A neutral Y vacancy (15-fold site) in Y5Sb3 (P63/mcm) (32-atom cell) was studied in SOGGA11, where its density of states N(E) averaged over approximately EF ± 0.4 eV equals 0.829 states/eV per atom.

The (101) surface of PdNiCu4 (P4/mmm) (10.2 Å film) was studied in r2SCAN, where its work function equals 4.6 eV.

Within PET-OMAD-S (machine-learned potential), Sr5Mg (R32) is found to have a heat of formation of 0.0 eV/atom.

A (1 1 0) slab of ScTi4In5 (P4/mmm) (thickness t = 8.5 Å) was studied in HSE03, where its density of states N(E) averaged over approximately EF ± 0.2 eV equals 0.379 states/eV per atom.

A (1 0 0) slab of Pt4Ni5 (I4/mmm) (thickness t = 3.9 Å) was studied in SevenNet-0 (machine-learned potential), where its specific surface energy equals 2.2 J/m2.

Within r2SCAN, a substitutional Na impurity at the Ni site in dinickel boride (I4/mcm) (substitution level 1/16) is found to have a lattice constant a of 4.970 Å, a length of lattice vector c of 4.270 Å, a ⟨d⟩ from the doped site to its 15 NNs of 2.526 Å and a relative change in volume per atom of 3.061 %.

Sr3AsSb (Pmmn) was studied in PBEsol, where its heat of formation equals -1.1 eV/atom.

Within r2SCAN, NaCu4Se3S (P3m1) is found to have a heat of formation of -0.4 eV/atom.

Within MACE-MPA-0 (machine-learned potential), a neutral Y vacancy in Sr2YAgSe4 (P2/m) (vs. pure elements, 32 atoms/cell) is found to have a formation enthalpy of 5.9 eV.

AgCl4 (C2/m) was studied in vdW-DF-cx, where its volume per atom equals 29 A^3/atom.

Within PBEsol+D3, Bi substituting for S (site 1 of 3) in In2S3 (P-1) (1 in 18) is found to have a computed maximum gap around the Fermi energy of 0.229 eV and a computed energy gap between occupied and unoccupied states of 0.000 eV. In the lab, undoped In2S3 (I41/amd) shows a band gap of 2.12 eV (powder, optical characterisation).

Within HSE06, the (10-11) surface of Ta7Ir6 (R-3m) (8.9 Å film) is found to have a work function of 4.5 eV.

A neutral Mo-on-Zr antisite defect in ZrMoSeTe3 (P3m1) (calculated in a cell of 24 atoms) was studied in LDA, where its density of states N(E) averaged over approximately EF ± 0.4 eV equals 0.439 states/eV per atom.

D03 Cu3Al was studied in HSE06, where its density of states N(E) averaged over approximately EF ± 0.4 eV equals 0.222 states/eV per atom.

Within HSE06, a (1 1 0) slab of Hf2PdAu3 (P4mm) (thickness t = 7.4 Å) is found to have a work function of 4.5 eV.

Within LDA, a (1 0 0) slab of KHI2 (I4/mcm) (thickness t = 7.9 Å) is found to have a VBM depth below vacuum of 6.5 eV.

Within HISS, strontium iron niobate (P21/c) (remark: not the ground state) is found to have a largest local spin magnetic moment μ_spin of 4.257 μB.

Within LDA, a substitutional B impurity at the N site (site 7 of 7) in HfZr2Ti4N7 (R3m) (x_B = 14.3%) is found to have a density of states N(E) averaged over approximately EF ± 0.4 eV of 0.379 states/eV per atom.

Co4Pt5Zn (P4/mmm) was studied in r2SCAN, where its density of states N(E) averaged over approximately EF ± 0.2 eV equals 0.659 states/eV per atom, its spin polarization P close to the Fermi level equals -57.85 % and its largest local spin magnetic moment μ_spin equals 2.196 μB.

Within r2SCAN, a substitutional Hf impurity at the Zr site (8-fold site) in Zr5CuSb3 (P63/mcm) (substitution level 1/20) is found to have a ΔE_sub of 0.4 eV.

Y3AgAl3Ge2 (P31m) was studied in HSE06, where its density of states N(E) averaged over approximately EF ± 0.4 eV equals 0.332 states/eV per atom.

Within HSE03, a neutral Nb vacancy (site 3 of 5) in HfNb11 (C2/m) (calculated in a cell of 36 atoms) is found to have a density of states N(E) averaged over approximately EF ± 0.4 eV of 1.177 states/eV per atom.

The (11-20) surface of KAuCl2 (P63/mmc) (12.4 Å film) was studied in HSE06, where its computed band-gap energy equals 4.8 eV.

Within r2SCAN, a (0 1 0) slab of Sc6SiS5 (C2/m) (thickness t = 11.0 Å) is found to have a specific surface energy of 1.1 J/m2.